Calculated properties

PBEsol, harmonic, on the crystal relaxed again in that run on rutile manganese(II) fluoride (space group P42/mnm, tetragonal) (remark: without LO-TO splitting) finished: highest zone-center phonon frequency = 452 cm⁻¹ [observed: highest zone-centre phonon 480.5 cm⁻¹ (rutile, antiferromagnetic, 5 K, Raman scattering)]
r²SCAN0 run on fluorite-type barium fluoride (remark: without LO-TO splitting) finished: highest zone-center phonon frequency = 246 cm⁻¹ [observed: highest zone-centre phonon 240.9 cm⁻¹ (fluorite, single crystal, 300 K, Raman spectroscopy)]
r²SCAN0 run on parascandolaite (potassium magnesium fluoride) (remark: without LO-TO splitting) finished: highest zone-center phonon frequency = 484 cm⁻¹ [observed: highest zone-centre phonon 498 cm⁻¹ (cubic perovskite, highest of three infrared-active f1u modes, infrared absorption)]
vdW-DF-cx run on alpha-MoO3 (space group Pnma) (remark: without LO-TO splitting) finished: highest zone-center phonon frequency = 1027 cm⁻¹ [observed: highest zone-centre phonon 996 cm⁻¹ (orthorhombic alpha, 300 K, micro-Raman)]
BEEF-vdW run on rock-salt potassium chloride (space group Fm-3m, cubic) (remark: without LO-TO splitting) finished: highest zone-center phonon frequency = 130 cm⁻¹ [observed: highest zone-centre phonon 145.4 cm⁻¹]
PBE+D3 run on NdVO4 (space group I41/amd) (remark: without LO-TO splitting) finished: highest zone-center phonon frequency = 876 cm⁻¹ [observed: highest zone-centre phonon 871.1 cm⁻¹ (Raman)]
revTPSS run on KNb3O8 (space group Cmcm) (remark: without LO-TO splitting) finished: highest zone-center phonon frequency = 965 cm⁻¹
r²SCAN, harmonic run on Li2ZrF6 (space group P-31m) (remark: without LO-TO splitting) finished: highest zone-center phonon frequency = 579 cm⁻¹
MS2 run on chalcostibite CuSbS2 (space group Pnma) (remark: without LO-TO splitting) finished: highest zone-center phonon frequency = 338 cm⁻¹ [observed: CuSbS2 (chalcostibite, Pnma): highest zone-centre phonon 335 cm⁻¹ (film, Raman)]
HSEsol run on huanzalaite (magnesium tungstate) (remark: without LO-TO splitting) finished: highest zone-center phonon frequency = 953 cm⁻¹ [observed: highest zone-centre phonon 916.8 cm⁻¹ (wolframite, single crystal, Raman scattering)]
PBE run on wurtzite gallium nitride (remark: without LO-TO splitting) finished: highest zone-center phonon frequency = 657 cm⁻¹ [observed: highest zone-centre phonon 692 cm⁻¹ (300 K, inelastic x-ray scattering)]
PBEsol, harmonic, on the crystal relaxed again in that run on spinel zinc cobaltite (remark: without LO-TO splitting) finished: highest zone-center phonon frequency = 698 cm⁻¹ [observed: ZnCo2O4 (spinel, Fd-3m): highest zone-centre phonon 686.31 cm⁻¹ (A1g, highest Raman mode, cation-disordered electrodeposited film, Raman spectroscopy)]